Simulation summary

## In6GaAs6Sb in R3m
GGA-PBEsol results
volume per atom: 28.4 Å³/atom

## HfZnGa in P63/mmc, on the lattice of TiZnGa
r2SCAN+D3(BJ) results
N(E) within ~0.2 eV of E<sub>F</sub>: 0.257 states/eV per atom

## Mo2 Se4 Te2 V1 in #156
rev-vdW-DF2 results
a-axis lattice constant: 3.369 Å
lattice constant c: 20.62 Å
density: 6.665 g/cm^3
average nearest-neighbour interatomic distance: 2.592 Å

## C8H5IN4 in P-1, at 3 GPa
vdW-DF3-opt2 results
volume per atom: 10.2 Å³/atom

## Ca3 Ge4 In2 in #12
r²SCAN results
Ca-site bond distance averaged over the first neighbor shell: 3.253 Å

## MnPtAl in P63/mmc
MACE-MPA-0 (machine-learned potential) results
polycrystalline shear modulus in the Voigt-Reuss-Hill approximation: 46.67 GPa
VRH Young's modulus: 126.9 GPa
elastic constant C<sub>11</sub>: 278.0 GPa
elastic constant C<sub>12</sub>: 155.2 GPa
elastic constant C<sub>13</sub>: 81.59 GPa
elastic constant C<sub>33</sub>: 207.2 GPa

## Ba2 Hg1 Mo1 O6 in #225
DFT-LDA results
median optical transition energy: 5.702 eV
polycrystalline Poisson's ratio ν (Hill average): 0.380
polycrystalline longitudinal sound velocity: 4.987 km s⁻¹
polycrystalline transverse sound velocity: 2.194 km s⁻¹
elastic-constant Debye temperature T<sub>D</sub>: 302.9 K

## Ba1 La1 N5 Ti2 in #123, in the unit cell of BaLaTi<sub>2</sub>O<sub>5</sub>
r²SCAN results
elastic constant C<sub>33</sub>: 269.6 GPa
elastic constant C<sub>44</sub>: 91.11 GPa
polycrystalline Poisson's ratio ν (Hill average): 0.310
polycrystalline longitudinal sound velocity: 7.062 km s⁻¹
polycrystalline transverse sound velocity: 3.708 km s⁻¹
elastic-constant Debye temperature T<sub>D</sub>: 518.2 K

## Hf3 Pt2 S7 Se3 in #156
r2SCAN+D3(BJ) results
volume per atom: 21.6 Å³/atom

## Ba2SrRuSe6 in I4/m
r²SCAN results
density: 5.358 g/cm^3
average nearest-neighbour interatomic distance: 2.747 Å
a-axis lattice constant: 6.965 Å
lattice constant c: 11.98 Å
Se-site bond distance averaged over the first neighbor shell: 2.577 Å

## HfRh4In2Si in P4/mmm, +2% biaxial strain in the (001) plane, other dimensions held
r2SCAN-L results
N(E) within ~0.2 eV of E<sub>F</sub>: 0.544 states/eV per atom

## Hf1 Nb4 Ta3 in #141
PET-OMat-S (machine-learned potential) results
polycrystalline transverse sound velocity: 1.270 km s⁻¹
elastic-constant Debye temperature T<sub>D</sub>: 162.1 K

## Cl6 In1 W1 in #216
GGA-PBEsol results
N(E) within ~0.2 eV of E<sub>F</sub>: 0.944 states/eV per atom

## Ga1 Ge1 Pt6 in #121
r²SCAN results
a-axis lattice constant: 5.515 Å
lattice constant c: 7.952 Å
density: 18.03 g/cm^3
average nearest-neighbour interatomic distance: 2.564 Å
d<sub>min</sub>(Ge–first shell): 2.491 Å
distance from Ge to its farthest first-shell neighbor: 3.104 Å

## Cr1 Ti2 in #139, (001) biaxial strain, ε = +1.5%
GGA-PBEsol results
N(E) within ~0.2 eV of E<sub>F</sub>: 1.775 states/eV per atom
mean Fermi velocity ⟨v<sub>F</sub>⟩: 2.393 10⁵ m/s
strain energy E<sub>s</sub>: 5.065 meV/atom
mean in-plane stress σ<sub>∥</sub> (positive = tensile): 3.449 GPa

## Al3 Co1 in #194, +1.5% [0001] uniaxial strain
GGA-PBEsol results
calculated VBM–CBM gap: 0.00 eV

## Bi1 Nb2 Te3 in #164, in the unit cell of BiSb<sub>2</sub>Te<sub>3</sub>
HSE06+D3(BJ) results
remark: doubtful: a control may not isolate what it is meant to, or may not be quite as described
N(E) within ~0.4 eV of E<sub>F</sub>: 0.354 states/eV per atom

## 21R-SiC in #160
r²SCAN results
volume per atom: 10.3 Å³/atom
lab value: SiC (P3m1): volume = 10.34 Å³/atom (diffraction)

## Br6 Ge1 Pb2 in #166
r2SCAN+rVV10 results
elastic constant C<sub>13</sub>: 10.85 GPa
elastic constant C<sub>33</sub>: 20.35 GPa
elastic constant C<sub>44</sub>: 7.01 GPa
polycrystalline Poisson's ratio ν (Hill average): 0.294

## Ne in #225
HSE06+D3 results
remark: doubtful: two programs disagree under rVV10
volume per atom: 18.6 Å³/atom

## Ge2 N8 Pb1 Si3 in #6
r²SCAN results
mean Pb-site bond distance (CN = 4): 2.091 Å

## Cd2 Ga1 Li1 Se4 in #82
MACE-MPA-0 (machine-learned potential) results
lowest zone-center optical phonon frequency (negative if imaginary): 48.76 1/cm

## CrSeBr in C2/m
rVV10 results
volume per atom: 23.7 Å³/atom

## Ge1 Ir2 Mn1 in #225
r²SCAN results
magnetization M: 1.25 μB per atom